{"compound": "orthorhombic tridymite (O2Si)", "space_group": "C222_1, No. 20", "system": "+0.5% biaxial strain in the (001) plane", "method": "DFT (LDA)", "calculated smallest direct gap [eV]": 5.853, "measured": "unstrained O2Si (P42/mnm): optical gap = 8.75 eV (single crystal, 290 K, optical absorption threshold)"}
{"compound": "rhombohedral Cd4HgSTe4", "space_group": "R3m, No. 160", "system": "on the lattice of HgZn4STe4", "method": "DFT (r2SCAN)", "calculated smallest direct gap [eV]": 0.347}